Calculated properties

C$_{3}$Si (P3m1) / PET-OMat-S (machine-learned potential) (remark: without LO-TO splitting) / highest optical phonon frequency at Γ 1084 1/cm
demicheleite-(Br) (BiSBr) (Pnma), -4.5% biaxial strain in the (100) plane, other dimensions held / LDA (VWN) / calculated lowest direct bandgap 1.887 eV [experiment: BiSBr (Pnma): smallest direct gap 1.97 eV (nanostructure, diffuse reflectance)]
In$_{3}$AlO$_{6}$ (R3), biaxially strained by +1% in the (11$\bar{2}$0) plane / PBEsol (remark: doubtful) / directionally averaged hole effective mass (harmonic mean) 2.363 mₑ
Hf$_{3}$Zn (Pmm2) / PBEsol / density of states N(E) averaged over approximately E$_{F}$ ± 0.2 eV 0.879 states/eV per atom / avg. Fermi velocity v$_{F}$ 2.176 10⁵ m/s / VRH shear modulus G 39.92 GPa / Young's modulus (Voigt–Reuss–Hill average) 106.5 GPa / Poisson's ratio ν$_{H}$ in the Hill approximation 0.334 / longitudinal acoustic velocity (polycrystalline average) 3.550 km s⁻¹
SnGeO$_{4}$ (C2/m) / r2SCAN / E$_{f}$ -1.53 eV atom⁻¹
SnGe$_{3}$Si$_{2}$N$_{8}$ (Pm), biaxially strained by -0.8% in the (001) plane / PBEsol / cell parameter a 7.880 Å / unit cell dimension b 3.053 Å / cell length c 8.086 Å / crystal density 4.925 g/cm3 / average nearest-neighbor distance 1.800 Å / shortest Si–neighbor distance in the first coordination shell 1.742 Å
CdZnTe$_{2}$ (I$\bar{4}$2d) / PBE / VRH shear modulus G 17.27 GPa / Young's modulus (Voigt–Reuss–Hill average) 45.13 GPa / relative energy vs. the P3m1 polymorph -20.98 meV atom⁻¹ / Poisson's ratio ν$_{H}$ in the Hill approximation 0.307 / longitudinal acoustic velocity (polycrystalline average) 3.380 km s⁻¹
LaTa3O9 (C2/m), +1.6% uniaxial strain along [001] / PBEsol / cell parameter a 16.70 Å / unit cell dimension b 5.519 Å / cell length c 9.828 Å / crystal density 7.481 g/cm3 / average nearest-neighbor distance 2.002 Å / shortest La–neighbor distance in the first coordination shell 2.590 Å
CaZn$_{2}$P$_{2}$ (P$\bar{3}$m1), +2% equibiaxial strain in (0001), other strain components zero / PBEsol (remark: without LO-TO splitting) / highest optical phonon frequency at Γ 287 1/cm
GaAlAsSb (R3m) / PBE / lowest ω$_{opt}$(Γ) (< 0 if imaginary) 52.17 1/cm
cinnabar-type HgSe / PET-MAD-S 1.6 (machine-learned potential) / volume per atom 28.0 Å3/atom [experiment: HgSe (F-43m): volume 27.98 Å³/atom (diffraction)]
Sc$_{2}$GeSiO$_{7}$ (Cm) / r2SCAN (remark: doubtful) / directionally averaged hole effective mass (harmonic mean) 3.000 mₑ
marcasite-type RuAs$_{2}$ (Pnnm), biaxially strained by +1.6% in the (001) plane / PBEsol (remark: without LO-TO splitting) / highest optical phonon frequency at Γ 290 1/cm
willemite-II Si3N4 (I-43d) / r2SCAN / calculated energy gap 4.72 eV [experiment: Si3N4 (Fd-3m): band gap 4.85 eV (powder, soft X-ray emission and absorption)]
Ru4Ge3Si (R3), -1.5% biaxial strain in the (0001) plane / SevenNet-0+D3(BJ) (machine-learned potential) / energy difference ΔE with respect to the unstrained lattice 4.475 meV atom⁻¹ / mean in-plane normal stress in the tension-positive convention -3.611 GPa
In$_{8}$P$_{3}$As$_{5}$ (Amm2) / GFN1-xTB (tight binding) / volume per atom 27.5 Å3/atom
FeCo2Si (Fm-3m), -1% biaxial strain in the (001) plane / PBEsol / net magnetic moment μ 1.30 μB per atom [experiment: unstrained FeCo2Si (L2_1 Heusler, Fm-3m): saturation moment per atom 1.492 μB (5 K, SQUID magnetometry)]
GePb$_{3}$ (P$\bar{4}$m2), 1 GPa / PBE / density of states N(E) averaged over approximately E$_{F}$ ± 0.2 eV 0.300 states/eV per atom
rock-salt GeSe (Fm-3m) / SCAN / volume per atom 22.0 Å3/atom [experiment: GeSe (Pnma): volume 22.57 Å³/atom (diffraction)]
WMo$_{3}$Se$_{8}$ (Pmm2), biaxially strained by +1.5% in the (010) plane / r2SCAN+rVV10 / directionally averaged hole effective mass (harmonic mean) 0.830 mₑ
Eu$_{2}$HfZrO$_{6}$ (Fm$\bar{3}$m) / PBE+U / volume per atom 14.3 Å3/atom
Sn$_{3}$SiC$_{2}$ (P3m1) / TPSS / density of states N(E) averaged over approximately E$_{F}$ ± 0.2 eV 0.280 states/eV per atom
GaAlN$_{2}$ (P3m1), +3% equibiaxial strain in (0001), other strain components zero / r2SCAN / average electron effective mass 0.23 mₑ
silver subfluoride (Ag$_{2}$F) / PBEsol / density of states N(E) averaged over approximately E$_{F}$ ± 0.2 eV 0.122 states/eV per atom / VRH shear modulus G 29.47 GPa / Young's modulus (Voigt–Reuss–Hill average) 81.42 GPa / elastic constant C$_{11}$ 139.7 GPa / elastic constant C$_{12}$ 77.45 GPa / elastic constant C$_{13}$ 101.6 GPa